Calculated properties

Within HISS, Au2Pt4MnMgN2 in I4/mmm, #139 (remark: not the ground state) is found to have a computed VBM–CBM gap of 0.00 eV.

Within HSEsol, ZnAuPdZr in F-43m, #216 is found to have a computed VBM–CBM gap of 0.00 eV.

ordered In0.25Ga0.75P0.75As0.25 in R3m, #160 (under biaxial strain of -1% in the (0001) plane) was studied in rVV10, where its computed VBM–CBM gap equals 0.00 eV.

Within HSE06, InMgSrLa in F-43m, #216 is found to have a computed VBM–CBM gap of 0.00 eV.

ordered Mg0.5Zn0.5S in I-42d, #122 was studied in EV93, where its computed VBM–CBM gap equals 3.57 eV.

Mg2CoAg in P4/mmm was studied in LDA, where its computed VBM–CBM gap equals 0.00 eV.

SnSr4Te5 in R-3m, #166 was studied in PBEsol0, where its computed VBM–CBM gap equals 2.55 eV.

RbVI3 in P63/mmc was studied in PBEsol+SOC (remark: not the ground state), where its computed VBM–CBM gap equals 0.44 eV.

cubic TiSrO3 in Pm-3m, #221 was studied in RS-DDH, where its computed VBM–CBM gap equals 3.47 eV. As measured, it has a band gap of 3.2 eV (298 K).

Within WC, ScCuS2 in I-42d, #122 is found to have a computed VBM–CBM gap of 1.10 eV. Experimentally, ScCuS2 (P3m1) has a band gap of 1.8 eV (optical absorption).

In2AlN3 in I-4m2 (+0.75% biaxial strain in the (001) plane) was studied in evGW0@PBEsol, where its computed VBM–CBM gap equals 1.21 eV.

Within GW (G0W0@PBE), rock-salt CsF (uniaxially strained by +1.6% along [001], zero transverse strain) is found to have a computed VBM–CBM gap of 8.15 eV. As measured, unstrained CsF (rock salt, Fm-3m) has a band gap of 9.8 eV (mostly low-temperature values).

Within HISS, MgAg2GeO4 in I-4 is found to have a computed VBM–CBM gap of 2.87 eV.

KFr2H3 in I4/mmm, #139 was studied in DD-r²SCANH, where its computed VBM–CBM gap equals 4.48 eV.

ordered SrZn1.5Cd0.5O3 in C2, #5 was studied in GW (G0W0@PBEsol), where its computed VBM–CBM gap equals 2.09 eV.

ordered LuAl0.5In0.5O3 in P2_1/c, #14 was studied in r2SCAN, where its computed VBM–CBM gap equals 4.61 eV.

ordered ReSTe0.75Se0.25 in R3m, #160 (under biaxial strain of +0.5% in the (0001) plane) was studied in r2SCAN (remark: doubtful: the gap is so narrow that the bands may be crossed or inverted), where its computed VBM–CBM gap equals 0.13 eV.

HfCu3Se3S in R3m was studied in r2SCAN, where its computed VBM–CBM gap equals 0.00 eV.

Within WC, Ru3Pt in Pm-3m (on the lattice of Fe3Pt) is found to have a computed VBM–CBM gap of 0.00 eV.

A15 IrMo3 was studied in r²SCAN+rVV10, where its computed VBM–CBM gap equals 0.00 eV. Measurements on it find a band gap of 0 eV (a metal, no gap).

Within HSE06, InSc2N3 in P-3m1, #164 (uniaxially strained by +1% along [0001]) is found to have a computed VBM–CBM gap of 2.06 eV.

Al2Ga4N3P3 in C222, #21 was studied in HSE06, where its computed VBM–CBM gap equals 0.35 eV.

Within HSE06, RuCa4 in Pm-3m, #221 is found to have a computed VBM–CBM gap of 0.00 eV.

Within MS2, ordered In0.25Ga0.25Al0.5As0.5Sb0.5 in P2, #3 is found to have a computed VBM–CBM gap of 0.55 eV.

Within HSE03, InAuBaGe2 in I-4m2, #119 (lattice parameters set to BaAuAgGe2 values) is found to have a computed VBM–CBM gap of 0.00 eV.

Within PBEsol, ordered Ga0.2Al0.8P0.8Sb0.2 in R3m, #160 is found to have a computed VBM–CBM gap of 0.00 eV.

AlAgSe2 in P-4m2, #115 ((001) plane strained biaxially by +1.5%, remaining dimensions unchanged) was studied in RS-DDH, where its computed VBM–CBM gap equals 1.66 eV. In experiments on unstrained AlAgSe2 (chalcopyrite, I-42d), the band gap is 2.55 eV.

Within rev-vdW-DF2, AlZnPdBa in R3m, #160 is found to have a computed VBM–CBM gap of 0.00 eV.

Ga6NPSb4 in Pmm2 was studied in HSE06, where its computed VBM–CBM gap equals 0.00 eV.

ThAg2K2S4 in C2/m, #12 (uniaxially strained by +1.6% along [100]) was studied in B3PW91, where its computed VBM–CBM gap equals 2.84 eV.

delta-SnAu in P6_3/mmc, #194 (under biaxial strain of +2.4% in the (0001) plane) was studied in WC, where its computed VBM–CBM gap equals 0.00 eV. In the lab, unstrained SnAu (B8_1, P63/mmc) shows a band gap of 0 eV (a metal, no gap).

Within DD-RSH-CAM, CaPbCdO2I2 in Cm is found to have a computed VBM–CBM gap of 4.42 eV.